DFT results

| formula | space group | theory | volume [Å³/atom] | experiment |
|---|---|---|---|---|
| NbSn2 | I4/mcm | HSEsol+SOC | 21.6 | NbSn2 (Fddd): volume = 22.12 Å³/atom (diffraction) |
| MgCN2 | R-3m | PET-MAD-S 1.6 (machine-learned potential) | 7.3 | - |